r2SCAN gives triclinic copper tungstate in P-1 (remark: not the ground state) a lattice constant a of 4.719 Å, a lattice constant b of 4.872 Å, a lattice constant c of 5.872 Å, a density of 7.746 g/cm³, a mean distance to the nearest neighbour of 1.849 Å and a shortest distance between two atoms of 1.772 Å. Measurements on CuWO4 (P-1) find a = 4.709, b = 5.845, c = 4.884 Å (triclinic cuproscheelite, powder x-ray diffraction, on the paper's own axes) and a density of 7.5 g/cm³ (298 K).
r2SCAN predicts that Al incorporated on the Rh sublattice (AlRh) in tetragonal CaRhN in P42/mmc (1 of 8 replaced) has a lattice constant a of 3.750 Å, a lattice constant c of 6.791 Å, a mean distance from the doped site to its 2 nearest neighbours of 1.782 Å and a change in volume per atom of -1.672 %.
r²SCAN+D3(BJ) gives Ni incorporated on the Nb sublattice (NiNb) in 2H-niobium disulfide in P63/mmc (1 of 8 replaced) a lattice constant a of 3.310 Å, a lattice constant c of 11.95 Å, a mean distance from the doped site to its 6 nearest neighbours of 2.418 Å and a change in volume per atom of -1.359 %.
r2SCAN predicts that trigonal NbMoN in P3m1 has a lattice constant a of 3.087 Å, a lattice constant c of 4.714 Å, a density of 8.657 g/cm³, a mean distance to the nearest neighbour of 2.134 Å and a shortest distance between two atoms of 2.121 Å.
HSE06 gives monoclinic lithium orthovanadate (Li3VO4) in P2/c a lattice constant a of 5.003 Å, a lattice constant b of 5.810 Å, a lattice constant c of 4.883 Å, a density of 3.358 g/cm³, a mean distance to the nearest neighbour of 1.857 Å and a β of the conventional cell of 108.9 °.
r2SCAN predicts that Ca incorporated on the Y sublattice (CaY) in rhombohedral Mg3Y2Cu in R-3m (1 of 8 replaced) has a lattice constant a of 5.876 Å, a lattice constant c of 14.14 Å, a mean distance from the doped site to its 16 nearest neighbours of 3.514 Å and a change in volume per atom of 1.009 %.
HSE06 predicts that chalcopyrite AgGaSe2 in I-42d has a lattice constant a of 6.030 Å and a lattice constant c of 11.06 Å. Experimentally, it has a = 5.985, c = 10.9 Å (chalcopyrite, 298 K).
r2SCAN predicts that tetragonal LaRhPtAl2 in P4/nmm has a lattice constant a of 4.362 Å, a lattice constant c of 10.04 Å, a density of 8.537 g/cm³, a mean distance to the nearest neighbour of 2.655 Å and a shortest distance between two atoms of 2.472 Å.
r2SCAN gives Ti4FeRh in P4/mmm a lattice constant a of 3.016 Å, a lattice constant c of 9.658 Å, a density of 6.621 g/cm³, a mean distance to the nearest neighbour of 2.617 Å and a shortest distance between two atoms of 2.575 Å.
HSE06 gives rhombohedral Na2SiTeO6 in R3 a lattice constant a of 4.974 Å and a lattice constant c of 15.99 Å.
PBEsol predicts that Zr substituting for U in UAs in Fm-3m (1 in 16) has a lattice constant a of 5.667 Å, a mean distance from the doped site to its 6 nearest neighbours of 2.780 Å and a change in volume per atom of -1.049 %.
r2SCAN gives defect chalcopyrite ZnGa2Se4 in I-4 a lattice constant a of 5.567 Å and a lattice constant c of 10.94 Å. In the lab, ZnGa2Se4 (I-4) shows a = 5.496, c = 10.99 Å (defect chalcopyrite, 298 K, structure assignment uncertain).